| formula | symmetry | system | functional | calculated band gap [eV] | experimental value |
|---|---|---|---|---|---|
| ordered MoS1.25Se0.75 | No. 6 | - | HSE06@PBE | 1.1 | - |
| WTaSi4 (100) | No. 65 | 9.2 Å film | DFT (LDA) | 0.0 | - |
| ordered In0.5Al0.5P | No. 115 | - | HSE06@PBE | 2.1 | In0.5Al0.5P (alloy, F-43m): smallest direct gap = 2.61 eV (film, 6e+17 carriers per cm³, p-type cladding layer in laser structure, photoreflectance) |
| PbZrS3 (010) | No. 62 | 5.6 Å film | DFT-PBEsol | 1.5 | - |
| rutile GeO2 (001) | No. 136 | 5.8 Å film | DFT-PBE | 2.2 | bulk GeO2 (rutile, P42/mnm): band gap = 4.68 eV (10 K, optical absorption) |
| SnSSe | No. 12 | 2D sheet, 3 layers | HSE06@PBE | 1.6 | SnSSe (alloy, P-3m1): band gap = 1.59 eV (nanostructure, diffuse reflectance) |
| Bi3SbTe6 | Cm | sheet, 2 layers | PBE+D3(BJ) | 0.5 | - |
| KS | P-62m | - | PBE+D2 | 1.5 | - |
| KRbHfCl6 | No. 216 | - | GW (G₀W₀@PBE) | 7.0 | - |
| TiGeO4 | Pmn21 | - | HSEsol | 3.3 | - |
| ScCd3 | - | (0001) film, about 7 Å thick, with Zn for the outermost Cd | DFT-PBE | 0.0 | - |
| ordered Si0.5Ge0.5 (001) | No. 12 | 10.2 Å film, hydrogen-capped | PBE0@PBE | 2.5 | Si0.5Ge0.5 (alloy, amorphous): optical gap = 1.45 eV (film, hydrogenated a-Si,Ge:H, about 50 at.% Ge, glow discharge, Tauc plot) |
| Al2SeS | P63mc | sheet, 3 layers | DFT-HSE06 | 2.2 | - |
| Al8P6SbAs | R3m | - | WC | 0.0 | - |
| Th2SiGeO8 | No. 119 | - | DFT-r2SCAN | 5.1 | - |
| Rb2SnF6 | P-3m1 | (10-10) surface, 21.4 Å film | HSE06@PBE | 7.5 | - |